| Crystal | Space group | experiment | Theory | Result |
|---|---|---|---|---|
| tetragonal Pb2WO5 | P4mm | Pb2WO5 (C2/m): band gap = 3.9 eV (powder, UV/Vis reflectance absorption edge) | HSE06 | theoretical energy band gap 3.92 eV |
| rhombohedral rubidium bromate | R3m | - | r²SCAN+rVV10 | mean atomic volume 17.2 Å³ per atom |